With HSE06+D3(BJ), we obtain for ordered W₀.₅Mo₀.₅S₁.₅Te₀.₅ (R3m, no. 160) a calculated maximum bandgap in the neighbourhood of the Fermi energy of 0.788 eV and a calculated HOMO-LUMO gap of 0.788 eV. Calculations on a neutral Va(Al) center (5-fold site) in LaAg₂Al₂ (P4/nmm, no. 129) (40-atom supercell) with DFT (PBEsol) yield an average DOS within approximately ±0.4 eV of the Fermi level of 0.629 states/eV per atom. With DFT (PBEsol), we obtain for a neutral Hᵢ center in NaCaIrH₆ (F4̄3m, no. 216) (supercell size: 72 atoms, reference: pure elements) an E_f of 1.87 eV. With r²SCAN+SOC, we obtain for a Bi(Sb) center in Mg₂RhNiSb₂ (C2/c, no. 15) (1-in-8 replacement) an average DOS within approximately ±0.4 eV of the Fermi level of 0.547 states/eV per atom. With HSE06 hybrid DFT, we obtain for a (110)-oriented surface of Hf₂FeCu (Fm3̄m, no. 225) (film thickness 4.5 Å) a total magnetic moment per atom of 0.04 μ_B/atom. With DFT-LDA, we obtain for a (001) film of Pb2RuBiO6 (about 8 Å thick (on the ordered crystal's own axes), with Sr for the outermost Pb) a total magnetic moment per atom of 0.28 μ_B/atom. Calculations on a (100)-oriented surface of ordered Cd₀.₂Hg₀.₄Zn₀.₄Te (I4̄m2, no. 119) (film thickness 6.7 Å) with DFT-LDA (remark: doubtful: it includes the strain energy of another functional's geometry) yield a specific surface energy of 0.43 J/m^2. Calculations on a (110)-oriented surface of Zr₆N₅ (C2/m, no. 12) (film thickness 9.3 Å) with HISS yield a work function Φ of 3.29 eV. With r2SCAN meta-GGA, we obtain for NaRaIrH₆ (F4̄3m, no. 216) a me* of 0.68 m0. With DFT (PBEsol), we obtain for CdGaAsSe (R3m, no. 160) a bulk modulus B of 59 GPa. With DFT (PBEsol), we obtain for the (100) surface of Mn2Hg5 (P4/mbm) (14.6 Å film) a work function Φ of 4.26 eV. Calculations on Zn₇S₃Se₄ (R3m, no. 160) with r²SCAN+rVV10 yield a calculated maximum bandgap in the neighbourhood of the Fermi energy of 1.935 eV and a calculated HOMO-LUMO gap of 1.935 eV. With r2SCAN meta-GGA, we obtain for a (11-20) film of Co₂Ni₇ (t_film ≈ 8 Å, surface ∥ parent {211}_cubic, outermost Ni → Cu) a work function Φ of 4.62 eV. With DFT (PBEsol), we obtain for VO₂ (Cmcm, no. 63) an average volume per atom of 11.5 Å3/atom. When VO2 (P21/c) is measured, the volume is 9.84 Å³/atom (diffraction). Calculations on the (110) surface of TaWSi4 (P4/mmm) (9.1 Å film) with DFT (PBEsol) yield an average DOS within approximately ±0.2 eV of the Fermi level of 0.635 states/eV per atom. Calculations on CrRh₅ (Amm2, no. 38) with r2SCAN meta-GGA yield a length of lattice vector a of 4.265 Å, a lattice constant b of 8.058 Å, a cell length c of 4.652 Å, a calculated density of 11.77 g/cc, an average nearest-neighbor distance of 2.630 Å and an average distance between Cr and its 12 nearest neighbours of 2.655 Å. Calculations on a neutral Hg vacancy (site 3 of 3) in CdHg5S6 (P1) (24-atom cell, from the pure elements) with DFT-LDA yield an E_f of 2.20 eV. Calculations on a (100)-oriented surface of Pd₂Au₃Sn₂ (C2/m, no. 12) (film thickness 9.2 Å) with WC (remark: doubtful) yield an average DOS within approximately ±0.2 eV of the Fermi level of 0.285 states/eV per atom. Calculations on a neutral Ta(Al) center in AlTiTaO₆ (P4₂nm, no. 102) (36-atom supercell) with HSE06 hybrid DFT yield a calculated maximum bandgap in the neighbourhood of the Fermi energy of 2.155 eV, a calculated HOMO-LUMO gap of 1.416 eV, a M_tot per cell of 2 μ_B and a largest on-site spin moment of 0.761 μ_B. Calculations on a neutral Pb-on-Yb antisite in YbCuPbSe3 (Cmcm) (36-atom cell) with DFT (PBEsol) yield an average DOS within approximately ±0.4 eV of the Fermi level of 1.871 states/eV per atom. Calculations on CaPb2SnTe3S (Pm) with DFT (PBEsol) yield a directional harmonic mean hole mass ⟨1/mh*⟩⁻¹ of 0.117 m0, a Γ-point frequency of the computational cell's topmost phonon branch of 192.5 cm⁻¹ and an energy of mixing ΔE_mix (reference states: CaPb₂SnTe₄ and CaPb₂SnS₄, both in space group P2/m) of 36.71 meV atom⁻¹. With GAM, we obtain for a Hg(Na) center in NaAcPb₂S₄ (I4/mmm, no. 139) (1-in-4 replacement) a calculated maximum bandgap in the neighbourhood of the Fermi energy of 0.468 eV and a calculated HOMO-LUMO gap of 0.000 eV. With r²SCAN+D3(BJ), we obtain for a (010)-oriented surface of LiMgCl₂Br (P2₁/m, no. 11) (film thickness 5.6 Å) a conduction band minimum below the vacuum level of 2.11 eV. Calculations on a neutral Va(Pt) center in Ca₂PtAl₃ (P6₃/mmc, no. 194) (supercell size: 36 atoms, reference: pure elements) with r2SCAN meta-GGA yield an E_f of 4.40 eV.